First-principles data

Experiment gives MoPt2 (Immm) a volume of 15.06 Å³/atom (diffraction). When MoPt2 (Immm) is calculated with PBEsol, the atomic volume is 14.9 Å³/atom.
When Li2CoMnF7 (C2/m) is calculated with PBE+U, the atomic volume is 12.2 Å³/atom.
When Ti5Al2C3 MAX phase (+0.5% uniaxial strain parallel to [0001]) is calculated with PBE, the atomic volume is 13.3 Å³/atom.
We ran PBE on Ca3Cu2O4Cl2 (I4/mmm) ((001) plane strained biaxially by -0.5%) and found that its atomic volume is 15.0 Å³/atom.
We ran r2SCAN on GeBiSbTe4 (I-4m2) and found that its atomic volume is 32.9 Å³/atom.
We ran LDA on LaPbAlZrO6 (F-43m) and found that its atomic volume is 12.0 Å³/atom.
We ran PBE on Ni3Cu3Sn2 (Pm) (under an applied pressure of 6 GPa) and found that its atomic volume is 13.2 Å³/atom.
We ran PBEsol on ordered Mg0.5Cd0.5S (R3m) and found that its atomic volume is 23.6 Å³/atom.
When ordered Cd0.5Zn0.5SnO3 (R3) is calculated with PBE, the atomic volume is 12.7 Å³/atom.
When CuBiNCl (R3m) is calculated with LDA, the atomic volume is 16.9 Å³/atom.
When PbZn2N2 (P2/m) is calculated with PBEsol, the atomic volume is 14.4 Å³/atom.
Experimentally, Sc3BIn (Pm-3m) has a volume of 18.96 Å³/atom (diffraction). We ran PBEsol on antiperovskite Sc3BIn (Pm-3m) and found that its atomic volume is 19.9 Å³/atom.
When chalcopyrite ZnSnP2 (I-42d) (+3% uniaxial strain along [001]) is calculated with SevenNet-0 (machine-learned potential), the atomic volume is 23.5 Å³/atom.
In the lab, AlAs (F-43m) shows a volume of 22.67 Å³/atom (diffraction). When NiAs-type aluminum arsenide is calculated with MS2, the atomic volume is 17.9 Å³/atom.
Experiment gives ZnSe (P63mc) a volume of 22.39 Å³/atom (diffraction). We ran LDA on wurtzite zinc selenide (P6_3mc) and found that its atomic volume is 21.4 Å³/atom.
We ran PBEsol on BaSr2O3 (P-3m1) and found that its atomic volume is 18.1 Å³/atom.
When unstrained BaTiO3 (Amm2) is measured, the volume is 12.87 Å³/atom (diffraction). We ran PBEsol on barium titanate (BaTiO3) (Amm2) ((100) plane strained biaxially by +2.4%) and found that its atomic volume is 13.3 Å³/atom.
When W3VS5Se3 (P3m1) is calculated with PBE+D3(BJ), the atomic volume is 18.1 Å³/atom.
Measurements on unstrained YCrO4 (I41/amd) find a volume of 13.17 Å³/atom (diffraction). When yttrium chromate(V) (YCrO4) (I4_1/a) ((001) plane strained biaxially by -1%) is calculated with PBE, the atomic volume is 11.9 Å³/atom.
As measured, unstrained CV2 (Pbcn) has a volume of 10.99 Å³/atom (diffraction). We ran PBEsol on CV2 (P-3m1) ((0001) plane strained biaxially by +0.75%) and found that its atomic volume is 10.7 Å³/atom.
We ran r²SCAN+D3(BJ) on TaMoSe4 (P-6m2) and found that its atomic volume is 21.2 Å³/atom.
Experiment gives unstrained SiO2 (P3121) a volume of 12.56 Å³/atom (diffraction). We ran SevenNet-l3i5+D3(BJ) (machine-learned potential) on α-quartz SiO2 (P3221) (-3.6% uniaxial strain along [0001]) and found that its atomic volume is 12.4 Å³/atom.
We ran PBE on Ta3FeAl2B (Fd-3m) and found that its atomic volume is 14.3 Å³/atom.
When BeGeS3 (R3m) (-1.6% biaxial strain in the (0001) plane) is calculated with PBE+D3(BJ), the atomic volume is 18.1 Å³/atom.
When BaFBr (P4/nmm) is measured, the volume is 25.20 Å³/atom (diffraction). When matlockite-type BaFBr (P4/nmm) is calculated with PBE, the atomic volume is 26.1 Å³/atom.
We ran PBE+D3(BJ) on MoReS3Se (P3m1) and found that its atomic volume is 17.5 Å³/atom.
Experimentally, AlN (P63mc) has a volume of 10.43 Å³/atom (diffraction). When AlN (F-43m) is calculated with r2SCAN, the atomic volume is 10.4 Å³/atom.
When cubic AgIn5S8 is calculated with PBEsol, the atomic volume is 22.5 Å³/atom.
We ran PET-MAD-S 1.6 (machine-learned potential) on Ag2ZnSiH8 (P3m1) and found that its atomic volume is 13.7 Å³/atom.
We ran PBE+D3(BJ) on AlB2As3 (P-6m2) and found that its atomic volume is 17.5 Å³/atom.
When MnPdF4 (Cmmm) (ferromagnetic configuration) is calculated with PBEsol, the atomic volume is 13.2 Å³/atom.
When CrMoO6 (P4mm) is calculated with MACE-MPA-0 (machine-learned potential), the atomic volume is 16.4 Å³/atom.